Calculated properties

Compound; Symmetry; System; Functional; Remark; Result; expt.
CoPRe; #62; shear strain of +2.25% between the [010] and [100] directions; PBE; -; "mean distance to the closest neighbouring atom 2.222 Å; minimum first-shell coordination distance d_min of P 2.165 Å; longest P–X distance (X = first-shell neighbor) 2.690 Å"; -
wurtzite MgS; P63mc; -; MACE-MPA-0 (machine-learned potential); -; volume 23.2 Å3/atom; MgS (Fm-3m): volume = 17.61 Å³/atom (diffraction)
CoPt2NiSi4; Pm; -; PBEsol; -; mean density of states in a window of roughly ±0.2 eV centred on EF 0.253 states/eV per atom; -
SnSe2; -; sheet, +6% biaxial strain in its plane; PET-OMAD-S (machine-learned potential); -; "energy relative to the unstrained structure 61.26 meV per atom; avg. in-plane σ2D (tension > 0) 3.427 N/m"; -
Ge2SeTe; #31; -; r2SCAN; -; electron band mass 0.36 m_e; -
O6Pb2ScTa; #38; biaxially strained by +2.4% in the (010) plane; PBEsol; -; "length of lattice vector a 8.280 Å; unit-cell parameter b 5.675 Å; lattice parameter c 5.979 Å; ρ 8.705 g/cm³; mean distance to the closest neighbouring atom 2.043 Å; minimum first-shell coordination distance d_min of Sc 2.003 Å"; -
potassium hexachloroniobate(V); #216; -; LDA; -; frequency of the lowest Γ-point optical mode (negative values denote imaginary frequencies) -33.20 cm-1; -
AlIn3N7Sc3; #8; biaxially strained by +3% in the (001) plane; MACE-MPA-0 (machine-learned potential); -; volume 12.3 Å3/atom; -
Al5C3N; #194; -; PBEsol; without LO-TO splitting; top zone-centre optical mode 833 cm-1; Al5C3N (P63mc): highest zone-centre phonon = 855 cm⁻¹ (powder, Raman backscattering)
AlB3N4; #156; (11-20) in-plane biaxial strain of +2%, no out-of-plane cell relaxation; PBE; -; "mean distance to the closest neighbouring atom 1.613 Å; minimum first-shell coordination distance d_min of N 1.552 Å; longest N–X distance (X = first-shell neighbor) 1.694 Å"; -
Fe6Si6Zr; #65; ε_[1-100] = +1.5%, uniaxial; PET-OMat-S (machine-learned potential); -; "energy relative to the unstrained structure 1.559 meV per atom; longitudinal stress in uniaxial tension (+) or compression (−) 2.659 GPa"; -
Mn3Pt2W3; #187; -; WC; doubtful: it includes the strain energy of another functional's geometry; formation enthalpy -0.05 eV/atom; -
Pb3S2Se; #139; biaxially strained by +2.4% in the (001) plane; SevenNet-l3i5 (machine-learned potential); -; volume 29.2 Å3/atom; -
CCrHfN; #156; -; PW91; doubtful: it includes the strain energy of another functional's geometry; formation enthalpy -0.40 eV/atom; -
cubic Laves phase Co2Ti; -; uniaxially strained by +3% along [001], zero transverse strain; optB88-vdW; -; electronic DOS g(EF) 1.497 states/eV per atom; -
C3Pb2Si3Sn2; #160; -; r2SCAN; doubtful: it includes the strain energy of another functional's geometry; formation enthalpy 0.43 eV/atom; -
Ni3PdPt4; #99; -; PBEsol; -; total magnetic moment per atom 0.44 μ_B/atom; -
Al2InN6Sc3; #5; uniaxially strained by -3% along [001], zero transverse strain; PBE0; -; calculated minimum direct band gap 3.647 eV; -
CoFe6Ni2Pd; #99; ε_[100] = +3%, uniaxial; PBEsol; -; volume 11.5 Å3/atom; -
Al2As3In; #156; fixed InAl2Sb3 cell; HSE06; -; calculated band-gap energy 0.00 eV; -
YSc2InN4; R-3m; -2.4% uniaxial strain along [0001]; r2SCAN; -; calculated minimum direct band gap 2.035 eV; -
zirconium(IV) sulfide; #137; -; GFN1-xTB (tight binding); -; calculated band-gap energy 0.67 eV; ZrS2 (P-3m1): band gap = 1.82 eV
MgMnO2; P4/mmm; -; PET-OMat-S (machine-learned potential); "not the ground state; without LO-TO splitting"; top zone-centre optical mode 672 cm-1; -
bismuth manganite; #146; -; PET-OMat-S (machine-learned potential); not the ground state; volume 12.9 Å3/atom; -